{"compound": "MgO", "space_group": "Fm-3m", "method": "PET-OMAD-S (machine-learned potential)", "bulk modulus B0 [GPa]": 163, "measured": "bulk modulus = 162 GPa (300 K)"}
{"compound": "cubic lanthanum aluminum oxide", "space_group": "Pm-3m, #221", "system": "+1% biaxial strain in the (001) plane", "method": "DFT (PBE)", "calculated minimum direct band gap [eV]": 3.509, "measured": "unstrained LaAlO3 (R-3c): band gap = 5.6 eV (single crystal, optical measurement)"}
{"compound": "F1 P1 W1", "space_group": "P-6m2, #187", "method": "PET-MAD-S 1.6 (machine-learned potential)", "remark": "doubtful: it includes the strain energy of another functional's geometry", "heat of formation [eV per atom]": -0.5}
{"compound": "C1 Cu2 N2", "space_group": "I4/mmm, #139", "system": "-2.25% biaxial strain in the (100) plane, other dimensions held", "method": "DFT (r2SCAN)", "remark": "without LO-TO splitting", "highest-frequency Γ mode without LO–TO splitting [1/cm]": 2044}
{"compound": "Cr1 Cu1 O1 S1", "space_group": "Pm, #6", "system": "+3.6% shear strain between [010] and [100]", "method": "DFT (PBE)", "highest spin magnetic moment among all atomic sites [μ_B]": 2.998}
{"compound": "Co1 Ga4 Th1", "space_group": "Cmcm, #63", "system": "-4.5% uniaxial strain along [001]", "method": "r2SCAN+SOC", "remark": "doubtful: the k-mesh, or the interpolation on it, may be too coarse", "density of electronic states g(E) within roughly 0.4 eV on either side of the Fermi level [states/eV per atom]": 0.384}
{"compound": "InAl2BN4", "space_group": "Pm", "system": "on the lattice of GaAl2BN4", "method": "DFT (PBEsol)", "electron effective mass [m0]": 0.36}
{"compound": "ScCuS2", "space_group": "P3m1", "method": "HSEsol", "calculated minimum direct band gap [eV]": 2.634, "measured": "smallest direct gap = 2.3 eV (optical absorption)"}